- rubidium hydroxide (RbOH) in #11, (001) in-plane biaxial strain of +1.6%: PBE volume 18.5 Å³/atom
- ordered AlSb₀.₂As₀.₈ in #160: PBEsol+D3(BJ) volume 23.9 Å³/atom
- GeSi3C in Cm, +3% biaxial strain in the (001) plane: PBEsol volume 16.8 Å³/atom
- TiTa₃Co₈ in #115: PBEsol volume 12.1 Å³/atom
- ordered Sn₀.₂₅Ge₀.₇₅ in #115, (100) in-plane biaxial strain of -1%: PET-OMAD-S (machine-learned potential) volume 25.3 Å³/atom
- ZrO2 in P42/nmc: PBE volume 11.5 Å³/atom; vs expt.: volume = 11.16 Å³/atom (diffraction)
- magnesium silicon arsenide (MgSiAs₂) in #166: PBEsol volume 19.0 Å³/atom
- B2 YZn in #221, (111) in-plane biaxial strain of -2%: r²SCAN volume 22.0 Å³/atom; vs expt.: unstrained YZn (Pm-3m): volume = 22.56 Å³/atom (diffraction)
- SnGe₃S₂Se₂ in #6, (001) in-plane biaxial strain of -0.8%: rev-vdW-DF2 volume 23.1 Å³/atom
- AgSn in #59: PBEsol volume 21.3 Å³/atom
- Ba3SrTa2O9 in P-3m1, -0.8% biaxial strain in the (11-20) plane: PBEsol volume 15.2 Å³/atom; vs expt.: unstrained Ba3SrTa2O9 (P63/mmc): volume = 16.34 Å³/atom (diffraction)
- Ni₁₃Hg₆Tl₃ in #164: PBE volume 15.4 Å³/atom
- ordered Hf₀.₅Zr₀.₅N in #51: r²SCAN volume 11.8 Å³/atom
- Pb₂CrTaO₆ in #225: PBE+U volume 13.0 Å³/atom
- yuanjiangite (AuSn), pressurized to 1 GPa: revTPSS volume 22.2 Å³/atom; vs expt.: AuSn (P63/mmc) at ambient pressure: volume = 22.35 Å³/atom (diffraction)
- HfSnO₄ in #115: PBE volume 11.7 Å³/atom